First-principles data

| formula | space group | system | theory | remark | result | measured |
|---|---|---|---|---|---|---|
| Pt2Ta | Immm, no. 71 | at 12 GPa | WC | - | density of states within about 0.2 eV of the Fermi level 0.487 states/eV per atom; mean Fermi velocity 6.447 10⁵ m/s | - |
| YBS3 | C2/m, no. 12 | - | TASK | - | hole mass (harmonic mean over directions) 0.812 m_e | - |
| SnAg2MgS4 | P-42m, no. 111 | - | r2SCANh | - | theoretical band gap 1.54 eV | - |
| Bi2In3 | P-3m1, no. 164 | using the In3Sb2 cell parameters | DFT (r2SCAN) | - | density of states within about 0.2 eV of the Fermi level 0.372 states/eV per atom | - |
| In2Cu2MgS5 | Cm, no. 8 | under biaxial strain of +1.5% in the (010) plane | PET-OMAD-S+D3(BJ) (machine-learned potential) | - | energy relative to the unstrained cell 3.251 meV/atom; mean in-plane stress, positive in tension 1.698 GPa | - |
| Al2FeMn | P4/mmm, no. 123 | under biaxial strain of +2% in the (100) plane | DFT (LDA) | - | magnetic moment 0.58 μB per atom | unstrained Al2FeMn (alloy, Pm-3m): saturation moment per atom = 0.44 μB (2 K, SQUID) |
| RhSrGe3 | I4mm, no. 107 | - | DFT (PBEsol) | - | bulk modulus 91 GPa | - |
| BeHgMgS3 | Imm2, no. 44 | under biaxial strain of -1.5% in the (001) plane | hybrid DFT (HSE06) | - | lowest optical phonon at the zone centre (negative if imaginary) 40.03 cm⁻¹ | - |
| Al2AgCuMg2 | C2/m, no. 12 | - | DFT (r2SCAN) | - | density 4.515 g/cm³; mean distance to the nearest neighbour 2.704 Å; mean distance from Cu to its 12 nearest neighbours 2.838 Å; mean distance from Ag to its 12 nearest neighbours 2.837 Å | - |
| Ga2AsBi | I-42d, no. 122 | - | DFT (r2SCAN) | without LO-TO splitting | highest zone-center phonon 246 cm⁻¹ | - |
| Al2V5TiC4 | P3m1, no. 156 | - | DFT (PBEsol) | without LO-TO splitting | highest zone-center phonon 716 cm⁻¹ | - |
| Ga2Se2S | Cm, no. 8 | under biaxial strain of -4.5% in the (100) plane | PET-OMAD-S+D3(BJ) (machine-learned potential) | - | volume 19.7 Å³ per atom | - |
| Ga2NSb | Pmc2_1, no. 26 | at 8 GPa | DFT (PBEsol) | - | lowest optical phonon at the zone centre (negative if imaginary) 17.17 cm⁻¹ | - |
| alpha-GeTe | R3m, no. 160 | strained +0.75% in shear between [0001] and [1-100] | hybrid DFT (HSE06) | - | mean distance to the nearest neighbour 2.808 Å; shortest distance from Ge to its first shell of neighbours 2.808 Å; longest distance from Ge to its first shell of neighbours 3.289 Å | - |
| Al4GaN5 | Imm2, no. 44 | uniaxial strain ∥ [100]: -0.5% | r2SCANh | - | theoretical smallest direct gap 4.460 eV | - |
| SnNiZr2 | P2_1/m, no. 11 | - | hybrid DFT (HSE06) | - | formation energy -0.48 eV per atom | - |